| Formula | Symmetry | Case | lab value | Functional | Remark | Result |
|---|---|---|---|---|---|---|
| Sr8CuIn14PSe16S16 | Pm | - | - | HSEsol | - | calculated fundamental gap including spin–orbit effects 1.81 eV; density 4.68 g cm⁻³; energy relative to the most stable decomposition products 46 meV/atom |
| LiYGeSe4 | Pnma | (121) surface plane | - | r²SCAN+rVV10 | - | ionization potential (IP) 6.08 eV |
| AlAsO4 | P2/c | - | AlAsO4 (P3121): formation enthalpy = -2.4721 eV/atom (298.15 K) | DFT-r2SCAN | - | heat of formation -2.14 eV atom⁻¹ |
| Th5Ag2Sb | I4/mcm | (213) surface plane | - | r²SCAN+rVV10 | - | surface energy per unit area 1.29 J/m^2 |
| Bi2O3 | P4/nmm | - | Bi2O3 (alpha, monoclinic, P21/c): bulk modulus = 85.4 GPa (powder, 300 K, high-pressure synchrotron XRD) | r²SCAN+D4 | - | bulk modulus 58 GPa |
| Sr3N2H4 | R-3m | - | - | DFT-HSE06 | - | calculated lowest direct bandgap 3.38 eV; calculated fundamental gap including spin–orbit effects 3.16 eV |
| fluorite-type PbF2 | - | - | band gap = 5.0 eV (CaF2 type, approximate) | DFT-HSE06 | - | calculated E_gap 5.73 eV |
| BaC6 | P63/mmc | - | - | r²SCAN+rVV10 | - | density 4.10 g cm⁻³; energy relative to the most stable decomposition products -39 meV/atom; cohesion energy 7.09 eV atom⁻¹; electronic DOS g(EF) 0.21 per eV per atom |
| Cs4Li4Cu2Ga2Se5S3 | C2 | - | - | DFT-r2SCAN | - | elastic modulus 41 GPa |
| BaPb2F6 | Pnma | - | - | r²SCAN+U | - | density 7.41 g cm⁻³; energy relative to the most stable decomposition products 12 meV/atom |
| Cs5Na6Sc36In27Te74 | R3 | - | - | r²SCAN+rVV10 | - | net spin moment 0.00 μB per atom |
| Bi2TeS2 | P321 | - | - | rev-vdW-DF2 | - | interlayer sliding barrier 0.48 meV/Å^2; sliding barrier ΔE_slide (larger value if there are two inequivalent gaps) 0.76 meV/Å^2 |
| Hf5N4 | I4/m | - | - | DFT-r2SCAN | - | heat of formation -1.70 eV atom⁻¹ |
| Pd2SeBr2 | I-4m2 | - | - | DFT-r2SCAN | - | shear modulus 7 GPa; elastic modulus 19 GPa |
| Co36IrB35 | P1 | - | - | DFT-r2SCAN | - | heat of formation -0.20 eV atom⁻¹ |
| CsTaWN4 | I-4 | (123) surface plane | - | r²SCAN+rVV10 | may be polar | surface energy per unit area 1.56 J/m^2 |
| Zr2CO | P63mc | (10-10) surface | - | DFT-r2SCAN | - | WF 3.13 eV |
| Mg3Ti4ReN8 | R-3m | - | - | DFT-r2SCAN | - | heat of formation -1.40 eV atom⁻¹ |
| Mo3SiAs3 | P63/m | - | - | r²SCAN+rVV10 | - | density 6.67 g cm⁻³; energy relative to the most stable decomposition products 127 meV/atom; cohesion energy 4.80 eV atom⁻¹; electronic DOS g(EF) 0.40 per eV per atom |
| Ni2Sn5 | P4/nmm | (001) surface plane | - | the study of adsorption in HSE06 (starting from r²SCAN's structures) | - | adsorption energy E_ads of H at the HSE06 level 0.49 eV |
| ordered Ba0.5Sr0.5O2 | C2/m | start: r²SCAN | - | GW (G0W0 from r²SCAN) | - | calculated E_gap 5.78 eV |
| HfZrI8 | P-1 | - | - | DFT-r2SCAN | - | net spin moment 0.00 μB per atom |
| NaLi5Mg2V8B18F2 | P3m1 | - | - | DFT-r2SCAN | - | dominant facet family's share of the equilibrium crystal shape (ECS) area 73 %; elongation of the Wulff shape 1; equilibrium crystal shape (ECS) sphericity Ψ 0.59 |
| Zr2ZnGa5 | I-4m2 | (116) surface plane | - | DFT-r2SCAN | - | WF 4.12 eV |
| LiBa24Sb6I29 | P1 | - | - | HSEsol | - | heat of formation -1.78 eV atom⁻¹ |
| ordered Ga0.5Al0.5P | Pmc21 | (100) surface plane | - | DFT-r2SCAN | - | surface energy per unit area 0.87 J/m^2 |
| LuNi | Pnma | (102) surface plane, no spin | - | DFT-r2SCAN | - | surface energy per unit area 1.44 J/m^2 |
| GdBi7MnGe7Te20 | Cm | - | - | DFT-HSE06 | - | calculated lowest direct bandgap 1.01 eV |
| CsGaS2-mC16 | C2/c | - | - | DFT-HSE06 | - | calculated lowest direct bandgap 4.30 eV; calculated fundamental gap including spin–orbit effects 4.29 eV |
| Rb3Sc3PoSe5 | Cm | neutral Se vacancy defect (Vac_Se) | - | DFT-r2SCAN | - | total magnetic moment difference (cell with one vacancy minus perfect cell) 1.15 μ_B |
| In32Sn7TeS32 | P1 | - | - | HSEsol | - | calculated lowest direct bandgap 0.95 eV; calculated fundamental gap including spin–orbit effects 0.71 eV; density 4.93 g cm⁻³; energy relative to the most stable decomposition products 25 meV/atom |
| KY4Th3As6Te2 | P2/m | - | - | DFT-r2SCAN | - | density 6.65 g cm⁻³; energy relative to the most stable decomposition products 23 meV/atom; cohesion energy 5.24 eV atom⁻¹; electronic DOS g(EF) 0.30 per eV per atom |